AgZnZr2 [#123]
functional: rev-vdW-DF2
remark: without LO-TO splitting
highest phonon wavenumber at q = 0 (without LO–TO splitting): 184 cm⁻¹

β-silyl rubidium
functional: DFT-LDA
harmonic mean of the directional hole effective masses: 1.930 m₀
Voigt–Reuss–Hill shear modulus: 8.93 GPa
Young's modulus (Voigt–Reuss–Hill average): 22.79 GPa
VRH Poisson's ratio: 0.276
polycrystalline longitudinal elastic wave velocity vl: 3.437 km/s

zircon-type scandium orthovanadate, under 4 GPa
functional: HSE06 hybrid DFT
lowest optical-branch frequency at the BZ center (negative for an imaginary mode): 99.09 cm⁻¹

Al2As6BGa3 [#156], (0001)-plane biaxial strain: -0.8%
functional: MS2
V/N: 21.2 Å³/atom

1T-tantalum(IV) selenide, +0.8% [11-20] uniaxial strain
functional: rev-vdW-DF2
average DOS within approximately ±0.2 eV of the Fermi level: 0.540 states/eV per atom
mean Fermi velocity ⟨vF⟩: 5.037 10⁵ m/s
elastic strain energy: 0.625 meV/atom
axial stress under uniaxial loading (tensile positive): 0.999 GPa

B3CLu2 [#44]
functional: DFT (PBEsol)
average DOS within approximately ±0.2 eV of the Fermi level: 0.197 states/eV per atom
Voigt–Reuss–Hill shear modulus: 201.8 GPa
Young's modulus (Voigt–Reuss–Hill average): 456.7 GPa
VRH Poisson's ratio: 0.132
polycrystalline longitudinal elastic wave velocity vl: 6.674 km/s
polycrystalline transverse sound velocity: 4.346 km/s

Na6OTe2 [P-3m1]
functional: DFT (PBEsol)
V/N: 23.1 Å³/atom

BaPdAlGa [R3m], on the lattice of BaPdZnGa
functional: r2SCAN meta-GGA
calculated electronic band gap: 0.00 eV

B2FeMn [#44]
functional: HSE06 hybrid DFT
remark: doubtful: a missing or small moment may come from starting with too little spin, or none
V/N: 8.1 Å³/atom

AlBeInSSe3 [#1]
functional: r²SCAN+rVV10
V/N: 23.1 Å³/atom

AlIn4Sb5 [#160]
functional: r2SCAN meta-GGA
me*: 0.02 m₀

Nb2MoCo [P4/mmm], +3.6% uniaxial strain along [001], other dimensions held
functional: r²SCAN+rVV10
average DOS within approximately ±0.2 eV of the Fermi level: 0.654 states/eV per atom
mean Fermi velocity ⟨vF⟩: 3.740 10⁵ m/s
spin polarisation of the electronic states near the Fermi level: 48.37 %
maximum local spin moment: 1.658 μ_B

Pd3Zr [#221], keeping the TiPd3 lattice
functional: DFT (PBEsol)
average DOS within approximately ±0.2 eV of the Fermi level: 0.286 states/eV per atom
mean Fermi velocity ⟨vF⟩: 3.177 10⁵ m/s
isotropically averaged Drude plasma energy: 2.790 eV
orientationally averaged ρλ figure of merit: 37.74 10⁻¹⁶ Ω m²

InZnZr2 [#123]
functional: HSE06 hybrid DFT
C13: 83.77 GPa
C33: 140.3 GPa
C44: 70.79 GPa
VRH Poisson's ratio: 0.334
polycrystalline longitudinal elastic wave velocity vl: 4.513 km/s
polycrystalline transverse sound velocity: 2.253 km/s

zinc telluride (ZnTe) [#160]
functional: DFT (PBEsol)
remark: doubtful
one-third of the trace of the high-frequency dielectric tensor: 8.966
directionally averaged long-wavelength refractive index: 2.994
measured: ZnTe (F-43m): electronic permittivity = 7.28; ZnTe (cubic, point group -43m, F-43m): refractive index = 2.93 (single crystal, at 690 nm)

FeNi5 [#123]
functional: DFT (PBEsol)
polycrystalline transverse sound velocity: 3.393 km/s
Debye temperature from elastic constants: 514.8 K

Ag3Tl3TeSe5 [Cm]
functional: r²SCAN+SOC
remark: doubtful: it includes the strain energy of another functional's geometry
mixing enthalpy with respect to R-3m AgTlSe2 and R-3m AgTlTe2: 4.132 meV/atom

Mg2NbO3 [C2/m]
functional: CHGNet 0.3.0 (machine-learned potential)
V/N: 10.1 Å³/atom

GeIrNiSi [#26]
functional: SevenNet-0 (machine-learned potential)
remark: doubtful: it relaxed to a cell whose proportions differ from the given one's by over 8%
bulk modulus B0: 161 GPa

Au2CdGeS2Se2 [#1]
functional: HLE17
me*: 0.55 m₀

Al5Ir [#47]
functional: mBEEF
average DOS within approximately ±0.2 eV of the Fermi level: 0.354 states/eV per atom

TaZr3C2N2 [Cmmm]
functional: r2SCAN meta-GGA
average DOS within approximately ±0.2 eV of the Fermi level: 0.283 states/eV per atom

AlCdY4Zn2 [#166]
functional: DFT (PBEsol)
remark: without LO-TO splitting
highest phonon wavenumber at q = 0 (without LO–TO splitting): 252 cm⁻¹

Nb4GeC2Sb [P-6m2]
functional: HSE06 hybrid DFT
calculated electronic band gap: 0.00 eV

Al3NiPt2 [#160], (11-20)-plane biaxial strain: +1%
functional: r2SCAN meta-GGA
average DOS within approximately ±0.2 eV of the Fermi level: 0.442 states/eV per atom
elastic strain energy: 1.051 meV/atom
mean in-plane normal stress in the tension-positive convention: 1.032 GPa

SeTa2 [#129], -2.4% [110] uniaxial strain, lateral dimensions fixed
functional: MN15-L
average DOS within approximately ±0.2 eV of the Fermi level: 0.615 states/eV per atom

CdPb3SSe3 [#44]
functional: rVV10
harmonic mean of the directional hole effective masses: 0.235 m₀

MoRuV2 [#225]
functional: optB86b-vdW
V/N: 13.7 Å³/atom

BaSrCdAs2 [Cmc21], -2% biaxial strain in the (001) plane
functional: PET-OMat-S (machine-learned potential)
V/N: 30.8 Å³/atom

Ni5Pt [#123]
functional: HSEsol
V/N: 11.5 Å³/atom

Br5FrK4 [#71]
functional: HSE06 hybrid DFT
calculated minimum direct band gap: 5.178 eV

Hf3Si2 [#127], (001)-plane biaxial strain: -0.5%
functional: DFT (PBEsol)
lowest optical-branch frequency at the BZ center (negative for an imaginary mode): 97.43 cm⁻¹